Simulation summary

crystal & symmetry & case & experiment & functional & atomic volume [Å^3/atom] \\
\hline
B2NP & P-4m2 & biaxially strained by +2% in the (001) plane & - & WC & 8.9 \\
BaSr2O3 & P-3m1 & - & - & DFT-r2SCAN & 18.5 \\
Ba2GeTe4 & P21/m & - & - & PET-OMat-S (machine-learned potential) & 39.6 \\
Rh8PdPt & P4/m & - & - & r²SCAN+SOC & 14.0 \\
ordered CuIn0.5Ga0.5SeS & Fmm2 & - & - & DFT-r2SCAN & 21.4 \\
HgIn4Sb4S & R3m & - & - & DFT-PBEsol & 32.9 \\
LaVO4 & Pban & - & LaVO4 (P21/c): volume 13.91 Å³/atom (diffraction) & DFT-r2SCAN & 13.4 \\
Al3P2As & I-4m2 & - & - & PET-OMAD-S+D3(BJ) (machine-learned potential) & 20.7 \\
Mg4NbPN6 & Cm & - & - & optPBE-vdW & 12.3 \\
Hf2Si & I4/mcm & - & - & PET-OMat-S (machine-learned potential) & 18.7 \\
ZrMo2N3 & P4/mmm & - & - & DFT-r2SCAN & 10.8 \\
rock-salt HfN & - & - & volume 11.53 Å³/atom (diffraction) & DFT-r2SCAN & 11.6 \\
orthorhombic Cu2GeSe3 & - & - & Cu2GeSe3 (Cc): volume 21.48 Å³/atom (293 K, diffraction) & DFT-PBEsol & 21.2 \\
HfNi4Cu & F-43m & - & - & TM & 12.1 \\
LaYGaZn & F-43m & - & - & HSE12 & 25.0 \\
NaLi2Se9 & Imm2 & - & - & r²SCAN+D3(BJ)-ATM & 23.7 \\